formula  symmetry  expt.  method  cell volume per atom [Å³ per atom]
vacancy-ordered double perovskite cesium hexabromostannate  -  -  DFT-PBEsol  35
PtSbAs  P2_1/c, no. 14  -  SevenNet-l3i5 (machine-learned potential)  22
CdHg2Zn2Se5  I-4m2  -  Stillinger-Weber (force field)  26
CsRbLiCdF6  F-43m  -  DFT-r2SCAN  16
AuAlS2  C2/m, no. 12  -  SG4  19
NaAlSi  P4/nmm  volume 21.03 Å³/atom (diffraction)  DFT (LDA)  20
YLuF6  Fm-3m, no. 225  -  DFT-PBEsol  20
Ba3Sr3Mg2  C2/m, no. 12  -  PET-MAD-S 1.6 (machine-learned potential)  50
Rh4Co  R-3m, no. 166  -  DFT-PBEsol  13
HgAlGaTe2Se2  P1, no. 1  -  PET-OMAD-S (machine-learned potential)  28
MgAg2Zn  Fm-3m  volume 16.78 Å³/atom (diffraction)  DFT-PBEsol  16
ZrTiSi  I4/mmm, no. 139  -  DFT-r2SCAN  18
Hf2ZrCrN4  Pmmm, no. 47  -  r²SCAN+rVV10  11
AgCu2Al2In2  Amm2  -  DFT-PBEsol  17
BaSrAu4  Immm, no. 71  -  DFT-r2SCAN  27
TaTiCo6  Cmmm, no. 65  -  DFT-PBEsol  12
Ag5AuCu10  Immm  -  PET-MAD-S 1.6 (machine-learned potential)  14
BaNi2Zn3  Cmcm, no. 63  -  DFT-PBEsol  17
Ta3WC3  R3m, no. 160  -  MACE-MPA-0 (machine-learned potential)  12
FeCo3Ni3  P6_3/m, no. 176  -  DFT-PBEsol  10
Ti4FeRh  P4/mmm, no. 123  -  DFT-PBEsol  14
Cd2STe  R3m  -  DFT-PBEsol  29
TiNb2Si3Ge3  C2  -  HSE03  15
Pb4MgS5  I4, no. 79  -  PET-MAD-S 1.6 (machine-learned potential)  25